PbFCl-type EuOCl: theory against experiment

Formation energy: calculated: GGA-PBE -2.601 eV/atom; r²SCAN -2.894 eV/atom; r2SCAN+rVV10 -2.997 eV/atom; r2SCANh -2.916 eV/atom | measured: -903.4 kJ/mol, or -3.121 eV/atom (formation enthalpy, solution calorimetry in 1.000 N HCl)
Lattice constant c: calculated: GGA-PBEsol 6.709 Å | measured: 6.695 Å (PbFCl type)
Lattice constant a: calculated: GGA-PBEsol 3.917 Å | measured: 3.965 Å (PbFCl type); 3.965 Å
Density: calculated: GGA-PBE 6.18 g/cm³; r2SCAN+rVV10 6.44 g/cm³; r²SCAN 6.33 g/cm³; r2SCANh 6.37 g/cm³ | measured: 6.42 g/cm³
Volume: calculated: GGA-PBE 18.22 Å³/atom; r²SCAN 17.8 Å³/atom; r2SCANh 17.67 Å³/atom; r2SCAN+rVV10 17.47 Å³/atom | measured: 17.54 Å³/atom (diffraction)